At the PET-OMat-S (machine-learned potential) level, Sn2GeSiN4 [I-42m] shows a lowest optical phonon frequency at Γ (imaginary shown as negative) of -68.56 cm-1.
According to HSE06 hybrid DFT, TiMn2ZnO6 [R3] ((0001) in-plane biaxial strain of -0.75%) has an ε_⊥ (normal to the (0001) plane) of 0.644 %.
According to rSCAN, Co2TaAl [P4/mmm] has a mean atomic volume of 12.5 Å³/atom.
According to TM, Ba2SrIrSe6 [Fm-3m] (remark: doubtful: it includes the strain energy of another functional's geometry) has a formation energy of -1.06 eV/atom.
According to HSE06 hybrid DFT, V3S2Te4 [P3m1] (magnetic ordering: ferromagnetic) has a calculated band-gap energy of 0.00 eV.
At the DFT (PBEsol) level, LuSiO [R-3m] shows a mean atomic volume of 16.0 Å³/atom.
At the rev-vdW-DF2 level, ordered InTe0.5Se0.5 [P-6m2] shows a lowest optical phonon frequency at Γ (imaginary shown as negative) of 21.54 cm-1.
According to r2SCAN+D3(BJ), TiTa2Sr3O9 [P-3m1] (-2.4% axial strain along [11-20] at fixed cross-section) has a N(E) within ~0.4 eV of E_F of 0.217 states/eV per atom, an elastic strain energy of 7.659 meV atom⁻¹ and a σ_uniaxial (tensile > 0) of -8.331 GPa.
According to HISS, U2KS6 [Immm] has a calculated band-gap energy of 0.00 eV.
According to rVV10, Ca6SO2Cl6 [P-31m] has a bulk modulus of 31 GPa.
At the DFT (PBEsol) level, Al6NiCo3 [Amm2] (in the unit cell of Ru3NiAl6) shows a N(E) within ~0.2 eV of E_F of 0.501 states/eV per atom, a spin polarisation in the vicinity of the Fermi level of -4.13 % and a max. atomic spin moment m_s of 0.638 μB.
According to DFT-LDA, V2ZrHfN4 [R3m] has a N(E) within ~0.2 eV of E_F of 0.609 states/eV per atom.
At the PET-OMAD-S+D3(BJ) (machine-learned potential) level, cubic titanium disulfide ((110) in-plane biaxial strain of +2%) shows a mean atomic volume of 17.8 Å³/atom. Experiment gives unstrained TiS2 (C2/m) a volume of 39.12 Å³/atom (diffraction).
According to r2SCAN meta-GGA, zirconium monotelluride [P6_3/mmc] (in the unit cell of TiTe) has a N(E) within ~0.2 eV of E_F of 0.461 states/eV per atom and an average v_F of 3.351 10⁵ m/s.
At the PET-OMat-S (machine-learned potential) level, Sn3Mg [Pm-3m] (remark: without LO-TO splitting) shows a top zone-centre optical mode of 131 cm-1.
According to SevenNet-l3i5 (machine-learned potential), CaTiS3 [Pm-3m] has a bulk modulus of 84 GPa.
At the MACE-MPA-0 (machine-learned potential) level, TlSc3O [Pm-3m] shows a bulk modulus of 96 GPa.
At the DFT (PBEsol) level, SnMgAs2 [Cm] (remark: doubtful: it relaxed to a cell whose proportions differ from the given one's by over 8%) shows a mean atomic volume of 27.6 Å³/atom.
According to PET-MAD-S 1.6+D3(BJ) (machine-learned potential), Mo3WS6Se2 [Imm2] (0.5 GPa) has a mean atomic volume of 18.3 Å³/atom.
According to TM, Mn2Co5Pt [P4mm] (+3% biaxial strain in the (110) plane) has a N(E) within ~0.2 eV of E_F of 0.852 states/eV per atom, a spin polarisation in the vicinity of the Fermi level of -42.30 % and a max. atomic spin moment m_s of 3.447 μB.
According to DFT (PBEsol), Zr2Hf2N3 [R3m] (+1.6% uniaxial strain parallel to [0001]) has a mean atomic volume of 13.3 Å³/atom.
According to DFT (PBEsol), HfZnCu2Se3Te [Cm] (remark: doubtful) has an effective mass of electrons of 0.20 m_0.
At the r2SCAN+D3(BJ) level, TaB2F8 [C2/m] shows a mean atomic volume of 13.3 Å³/atom.
At the PBEsol+DMFT level, K2PdHg2Cl8 [C2/m] (-1.5% biaxial strain in the (100) plane) shows a calculated band-gap energy of 1.85 eV.